compound	symmetry	functional	volume per atom [Å3/atom]	observed
α-quartz BeF2	P3121	PBEsol	11.5	volume = 11.21 Å³/atom (100 K, diffraction)
wurtzite CdTe	#186	Stillinger-Weber (force field)	34.0	CdTe (F-43m): volume = 34.01 Å³/atom (diffraction)
Cd3S2Te	#119	Stillinger-Weber (force field)	27.6	-
tetragonal rutile VO2	-	PBEsol	9.6	volume = 9.77 Å³/atom (diffraction)
TaTiS2Se2	#12	PBE+D3(BJ)	19.7	-
PbCdSe2	Pmn21	PBEsol	26.2	-
ordered W0.6Mo0.4	#12	PBEsol	15.5	-
LiPt	#187	PBE	13.9	volume = 13.62 Å³/atom (diffraction)
Fe2CoPd	#123	PBE	12.7	-
Cd2ZnS3	#5	PET-OMat-S (machine-learned potential)	24.0	-
SiC3	Cm	PET-OMAD-S (machine-learned potential)	8.4	-
c-Si	-	LDA	19.9	volume = 20.02 Å³/atom (diffraction)
GeP	#12	PBE+D3(BJ)	19.7	volume = 20.75 Å³/atom (90 K, diffraction)
SiGe	Imm2	PBEsol	21.4	-
brucite-type H2ZnO2	-	r²SCAN+D3(BJ)	7.9	H2ZnO2 (P212121): volume = 10.65 Å³/atom (50 K, diffraction)
Tl3InS4	I422	PBEsol	25.0	-
double perovskite LiBa2ReO6	-	MACE-MPA-0+D3(BJ) (machine-learned potential)	13.6	-
Pd3Pt3Si2Ge	#6	PET-OMat-S (machine-learned potential)	15.0	-
Ta3NbV2AsP5	#8	MACE-MPA-0 (machine-learned potential)	15.2	-
Mg2SnSiP4	#82	PBE	23.3	-
TaCo2Al	#123	PET-OMAD-S (machine-learned potential)	12.5	-
Ti4TaSiGe6	#3	LAK	16.3	-
tetragonal SnF2	-	SevenNet-l3i5 (machine-learned potential)	19.1	SnF2 (P212121): volume = 18.11 Å³/atom (diffraction)
TiAlAs	#43	PET-OMat-S (machine-learned potential)	16.0	-